Computed values

Ca₃PbSe [Pm3̄m], at a pressure of 1 GPa by rSCAN (remark: doubtful: so small a gap may close between the k-points) -> computed band gap 0.07 eV
GePb9 [R3m] by MACE-MPA-0 (machine-learned potential) -> lowest optical phonon at the zone centre (negative if imaginary) 10.83 cm⁻¹
HfZrV2Si4 [Pmm2] by DFT (PBEsol) -> energy of formation -0.51 eV per atom
In₂N₅Sc₂Y [Cmcm] by DFT (PBE) -> mean electron mass 0.27 electron masses
C₄Si₂TaTi [P3m1], +1.6% (112̄0) biaxial strain by DFT (PBE) -> volume 12.5 Å³ per atom
FeNbO₆Pb₂ [Pmm2], magnetic moments reversed on every other (100) plane by PBEsol+U -> largest spin moment on one atom 4.079 μB [lab value: PbFe0.5Nb0.5O3 (alloy, rhombohedral perovskite, R3): ordered moment 0.8 μB (polycrystal, for Fe, 77 K, neutron diffraction)]
Ga4PN3 [P-43m] by MACE-MPA-0 (machine-learned potential) -> energy of formation -0.27 eV per atom
AgCuNiSn [Pmn21] by MACE-MPA-0 (machine-learned potential) -> energy of formation 0.01 eV per atom
YScInN3 [Imm2] by DFT (PBEsol) -> mean electron mass 0.38 electron masses
AlNb₅Ru₇Ti [Amm2], under uniaxial strain of +3% in the [010] direction by DFT (r2SCAN) (remark: doubtful: the average over energy may be far from the value at the Fermi level itself, and can even change the other way) -> density of states within about 0.4 eV of the Fermi level 0.715 states/eV per atom
GaN₆Sc₅ [P3̄m1] by MACE-MPA-0 (machine-learned potential) -> energy of formation -1.64 eV per atom
antiperovskite CGaMn₃ by DFT (PBEsol) -> density of states within about 0.2 eV of the Fermi level 0.736 states/eV per atom, spin polarisation near the Fermi level -38.40 %, largest spin moment on one atom 1.335 μB [lab value: ordered moment 1.8 μB (cubic perovskite type, for Mn, 4.2 K, antiferromagnetic state, neutron diffraction)]
Co₃Fe [C2/m] by DFT (LDA) -> density of states within about 0.2 eV of the Fermi level 1.113 states/eV per atom, mean Fermi velocity 2.636 10⁵ m/s, spin polarisation near the Fermi level -46.92 %, largest spin moment on one atom 2.425 μB
FeNi₂Rh [F4̄3m] by MACE-MPA-0 (machine-learned potential) -> elastic constant C11 170.0 GPa, elastic constant C12 215.0 GPa, elastic constant C44 125.2 GPa
ZnO [F-43m], -1% biaxial strain in the (111) plane by PET-MAD-S 1.6 (machine-learned potential) -> volume 11.7 Å³ per atom [lab value: unstrained ZnO (P63mc): volume 11.90 Å³/atom (298 K, diffraction)]
1T-tin diselenide [P3̄m1] by GW (G0W0 from PBE) (remark: doubtful: the step to a band edge, which was taken from another method's bands, may not hold here) -> computed band gap 0.68 eV [lab value: band gap 1.0 eV]
Al₂BaHfO₆ [P4/mmm] by HSEsol -> computed smallest direct gap 3.927 eV
Sr3HfNb2O9 [Cmmm], at 2 GPa by DFT (LDA) -> density of states within about 0.4 eV of the Fermi level 0.177 states/eV per atom
Ni2Ge [Pnma], +1.5% biaxial strain in the (010) plane by DFT (PBE) -> computed band gap 0.00 eV
indium monotelluride (InTe) [Fm3̄m], at a pressure of 4 GPa by LAK -> density of states within about 0.2 eV of the Fermi level 0.458 states/eV per atom
CoIr3Ge2Si2 [P4mm] by DFT (PBEsol) -> net moment 0.10 μB per atom
C₂SiTi [P3m1], (112̄0) plane strained biaxially by +1.6%, remaining dimensions unchanged by MACE-MPA-0 (machine-learned potential) -> energy relative to the unstrained cell 6.513 meV/atom, mean in-plane stress, positive in tension 5.545 GPa
rock-salt niobium carbide, -0.8% (001) biaxial strain by DFT (PBEsol) -> volume 10.8 Å³ per atom [lab value: unstrained NbC (Fm-3m): volume 11.16 Å³/atom (diffraction)]
ordered ZnS₀.₅Se₀.₅ [P3m1], under uniaxial strain of +4.5% in the [112̄0] direction by AM05 -> energy relative to the unstrained cell 10.24 meV/atom, uniaxial stress, positive in tension 3.494 GPa